Simulation summary

[r2SCAN+rVV10] BiWSbO6 (C2), (100) surface (remark: a learned potential puts a cut that couldn't be used 0.12 J/m² lower): depth of the conduction band minimum below the vacuum level in semilocal DFT = 5.39 eV, ionisation energy I at the semilocal level = 7.07 eV
[r2SCAN] Ag2VO2(PO4) (C2/m, #12), (201) surface plane (remark: the crystal distorts in a learned potential): depth of the conduction band minimum below the vacuum level in semilocal DFT = 4.69 eV, ionisation energy I at the semilocal level = 6.84 eV
[r2SCAN+rVV10] SrLa2WO7 (P21/c), (100) surface (remark: about 1.1 eV more on a face of like energy): depth of the conduction band minimum below the vacuum level in semilocal DFT = 0.50 eV, ionisation energy I at the semilocal level = 3.93 eV
[r2SCAN] In2Sn2O7 (Fd-3m), (100) surface (remark: a learned potential puts a cut that couldn't be used 0.48 J/m² lower; the crystal distorts in a learned potential): depth of the conduction band minimum below the vacuum level in semilocal DFT = 5.41 eV, ionisation energy I at the semilocal level = 6.55 eV
[r2SCAN+rVV10] Ba3PbBr4F4(110) slab (P4mm, #99) (remark: a learned potential puts a cut that couldn't be used 0.26 J/m² lower; the crystal distorts in a learned potential): depth of the conduction band minimum below the vacuum level in semilocal DFT = 2.42 eV, ionisation energy I at the semilocal level = 6.74 eV
[r2SCAN+rVV10] Ag2CdGeTe2Se2(100) slab (C2, #5): depth of the conduction band minimum below the vacuum level in semilocal DFT = 4.54 eV, ionisation energy I at the semilocal level = 4.94 eV
[r2SCAN+rVV10] Cu2HgSiTe2S2(100) slab (C2, #5): depth of the conduction band minimum below the vacuum level in semilocal DFT = 4.15 eV, ionisation energy I at the semilocal level = 4.56 eV
[r2SCAN+rVV10] Tl2CdGeTe4(110) slab (I-42m, #121) (remark: about 1.0 eV more on a face of like energy): depth of the conduction band minimum below the vacuum level in semilocal DFT = 3.84 eV, ionisation energy I at the semilocal level = 4.30 eV
[r2SCAN+rVV10] ordered In0.875Al0.125As(110) slab (F-43m, #216): depth of the conduction band minimum below the vacuum level in semilocal DFT = 4.57 eV, ionisation energy I at the semilocal level = 5.14 eV
[r2SCAN+rVV10] MgAl2GeN4(110) slab (I-42m, #121) (remark: from the mean of two faces 0.8 eV apart): depth of the conduction band minimum below the vacuum level in semilocal DFT = 2.23 eV, ionisation energy I at the semilocal level = 6.18 eV
[r2SCAN+rVV10] calcium tantalum oxide Ca4Ta6O19 (I23, #197), (100) surface plane (remark: about 1.0 eV less on a face of like energy): depth of the conduction band minimum below the vacuum level in semilocal DFT = 4.50 eV, ionisation energy I at the semilocal level = 7.80 eV
[r2SCAN+rVV10] ordered ZnTe0.25Se0.75(11-20) slab (R3m, #160): depth of the conduction band minimum below the vacuum level in semilocal DFT = 4.19 eV, ionisation energy I at the semilocal level = 5.19 eV
[r2SCAN+rVV10] magnesium sulfide MgS (F-43m, #216), (110) surface plane: depth of the conduction band minimum below the vacuum level in semilocal DFT = 2.62 eV, ionisation energy I at the semilocal level = 6.83 eV
[r2SCAN+rVV10] Ag2HgSiTe4(001) slab (I-42m, #121) (remark: about 0.4 eV more on a face of like energy): depth of the conduction band minimum below the vacuum level in semilocal DFT = 4.53 eV, ionisation energy I at the semilocal level = 4.75 eV
[r2SCAN+rVV10] CuGa3As2Te2(001) slab (P-4m2, #115): depth of the conduction band minimum below the vacuum level in semilocal DFT = 3.93 eV, ionisation energy I at the semilocal level = 4.48 eV
[r2SCAN+rVV10] zircon-type ScVO4 (I41/amd), (100) surface: depth of the conduction band minimum below the vacuum level in semilocal DFT = 5.23 eV, ionisation energy I at the semilocal level = 8.24 eV
[r2SCAN+rVV10] rock-salt CaTe(100) slab: depth of the conduction band minimum below the vacuum level in semilocal DFT = 3.04 eV, ionisation energy I at the semilocal level = 4.77 eV [experiment: CaTe (Fm-3m): electron affinity 3.53 eV (temperature dependence of conductivity and thermionic emission)]
[r2SCAN+rVV10] strontium zirconium oxide SrZrO3 (Cmcm, #63), (001) surface plane (remark: from the mean of two faces 1.5 eV apart; about 1.3 eV more on a face of like energy; the crystal distorts in a learned potential): depth of the conduction band minimum below the vacuum level in semilocal DFT = 1.02 eV, ionisation energy I at the semilocal level = 5.13 eV
[r2SCAN+rVV10] magnesium cadmium tin phosphide MgCdSn2P4 (I-4, #82), (110) surface plane (remark: about 0.5 eV less on a face of like energy): depth of the conduction band minimum below the vacuum level in semilocal DFT = 4.19 eV, ionisation energy I at the semilocal level = 5.54 eV
[r2SCAN+rVV10] berlinite (AlPO4) (P3_121, #152), (01-12) surface plane: depth of the conduction band minimum below the vacuum level in semilocal DFT = 1.71 eV, ionisation energy I at the semilocal level = 8.24 eV
[r2SCAN+rVV10] rubidium tin oxide Rb2Sn2O3 (R-3m, #166), (0001) surface plane: depth of the conduction band minimum below the vacuum level in semilocal DFT = 1.23 eV, ionisation energy I at the semilocal level = 2.54 eV
[r2SCAN+rVV10] ordered Ga0.2Al0.8Sb(010) slab (Imm2, #44): depth of the conduction band minimum below the vacuum level in semilocal DFT = 3.68 eV, ionisation energy I at the semilocal level = 4.93 eV
[r2SCAN+rVV10] YAlO3 (Pnma), (100) surface (remark: about 0.4 eV less on a face of like energy): depth of the conduction band minimum below the vacuum level in semilocal DFT = 0.88 eV, ionisation energy I at the semilocal level = 7.12 eV
[r2SCAN+rVV10] CdGeO3 ilmenite(0001) slab (R-3, #148): depth of the conduction band minimum below the vacuum level in semilocal DFT = 3.49 eV, ionisation energy I at the semilocal level = 5.84 eV
[r2SCAN] moganite (SiO2) (C2/c, #15), (110) surface plane: depth of the conduction band minimum below the vacuum level in semilocal DFT = 1.66 eV, ionisation energy I at the semilocal level = 8.26 eV [experiment: SiO2 (amorphous): electron affinity 0.9 eV (298 K), ionisation energy 9.4 eV]
[r2SCAN+rVV10] silver bismuth iodide AgBiI4 (Imma, #74), (100) surface plane: depth of the conduction band minimum below the vacuum level in semilocal DFT = 4.24 eV, ionisation energy I at the semilocal level = 5.53 eV [experiment: AgBiI4 (cubic, Fd-3m): ionisation energy 6.3 eV (film, UPS)]
[r2SCAN+rVV10] SrSeO3(001) slab (P2_1/m, #11) (remark: about 0.4 eV more on a face of like energy): depth of the conduction band minimum below the vacuum level in semilocal DFT = 1.86 eV, ionisation energy I at the semilocal level = 5.89 eV
[r2SCAN+rVV10] magnesium aluminum selenide Mg2Al2Se5 (P-3m1, #164), (0001) surface plane: depth of the conduction band minimum below the vacuum level in semilocal DFT = 3.48 eV, ionisation energy I at the semilocal level = 5.21 eV
[r2SCAN+rVV10] chalcopyrite LiAlTe2(110) slab: depth of the conduction band minimum below the vacuum level in semilocal DFT = 3.32 eV, ionisation energy I at the semilocal level = 5.86 eV
[r2SCAN+rVV10] magnesium cadmium zinc sulfide MgCdZn2S4 (I-42m, #121), (110) surface plane (remark: from the mean of two faces 0.5 eV apart): depth of the conduction band minimum below the vacuum level in semilocal DFT = 3.85 eV, ionisation energy I at the semilocal level = 6.46 eV
[r2SCAN+rVV10] strontium yttrium scandium telluride SrYScTe4 (P2/m, #10), (111) surface plane: depth of the conduction band minimum below the vacuum level in semilocal DFT = 4.27 eV, ionisation energy I at the semilocal level = 4.73 eV
[r2SCAN+rVV10] SrZrGeO5(100) slab (C2/c, #15): depth of the conduction band minimum below the vacuum level in semilocal DFT = 2.45 eV, ionisation energy I at the semilocal level = 6.80 eV